| Formula | Symmetry | measured | Functional | Cell volume per atom [Å^3/atom] |
|---|---|---|---|---|
| YbAuCd | #62 | volume = 23.12 Å³/atom (diffraction) | r2SCAN | 22.9 |